DFT results

Within r2SCAN meta-GGA, full-Heusler LiIrGa2 is found to have a theoretical band gap of 0.00 eV. Experiment gives it a band gap of 0 eV (a metal, no gap).
Within HSE06+D3, GeSb2Se4 (R3m, no. 160) is found to have a theoretical band gap of 0.29 eV.
Within HSE06 hybrid DFT, RbTl3O5 (Pnma) is found to have a theoretical band gap of 1.16 eV.
Si28C3O (I-43m, no. 217) (non-spin-polarized) was studied in B3LYP, where its theoretical band gap equals 1.09 eV.
Sr23MgHf4O32 (Cmmm) was studied in G0W0 with spin-orbit coupling, where its theoretical band gap equals 5.77 eV.
Li3PS4 (I-42m, no. 121) was studied in HSE06+D3, where its theoretical band gap equals 3.97 eV.
Within HSE06 with spin-orbit coupling, HgBiSb (C2/m, no. 12) is found to have a theoretical band gap of 0.00 eV.
CaMoO3 (Pnma) was studied in r2SCAN meta-GGA, where its theoretical band gap equals 0.00 eV.
Within HSE06 hybrid DFT, C2O2N2Br2 (P21/c, no. 14) is found to have a theoretical band gap of 3.59 eV.
Within r2SCAN meta-GGA, Zr5O2 (C2/c, no. 15) is found to have a theoretical band gap of 0.00 eV.
CaAl2Si2-type BaMg2As2 (P-3m1) was studied in HSE06 hybrid DFT, where its theoretical band gap equals 1.67 eV.
maslovite (BiPtTe) was studied in HSE06 with spin-orbit coupling, where its theoretical band gap equals 0.00 eV. Experiment gives BiPtTe (pyrite type) a band gap of 0 eV (a metal, no gap).
ZnIn17Al18P36 (Pm) was studied in r²SCANh, where its theoretical band gap equals 0.00 eV.
ordered Sn0.5Si0.5NbP3O12 (R3, no. 146) was studied in r²SCANh, where its theoretical band gap equals 4.68 eV.
rock-salt LiCl (Fm-3m) was studied in an optimally tuned hybrid, where its theoretical band gap equals 9.88 eV. Experiment gives it a band gap of 9.4 eV (NaCl structure).
YAlO3 (Pnma, no. 62) (start: r²SCAN) was studied in GW (G₀W₀@r²SCAN), where its theoretical band gap equals 8.44 eV.
Within HSE06 hybrid DFT, diamond-cubic Ge is found to have a theoretical band gap of 0.77 eV.
Within HSE06 hybrid DFT, ZnPt7(SO4)8 (P-1, no. 2) is found to have a theoretical band gap of 3.83 eV.
BeIn2Se4 (I-42m, no. 121) was studied in HSE06 hybrid DFT, where its theoretical band gap equals 1.96 eV.
Within r2SCAN meta-GGA, CeIr3 (R-3m, no. 166) is found to have a theoretical band gap of 0.00 eV. Experiment gives CeIr3 (R-3m) a band gap of 0 eV (a metal, no gap).
BaAg2SnS4 (I222, no. 23) was studied in HSE06 hybrid DFT, where its theoretical band gap equals 1.43 eV. When BaAg2SnS4 (I222) is measured, the band gap is 1.77 eV (orthorhombic, single crystal).
Within HSE06 hybrid DFT, Bi7TiSb24Se48 (Cm, no. 8) is found to have a theoretical band gap of 0.91 eV.
Mg2Ge3O8 (C2/m, no. 12) was studied in HSEsol, where its theoretical band gap equals 5.49 eV.
Within r2SCAN meta-GGA, Hf4Re3Al (Pmmm, no. 47) is found to have a theoretical band gap of 0.00 eV.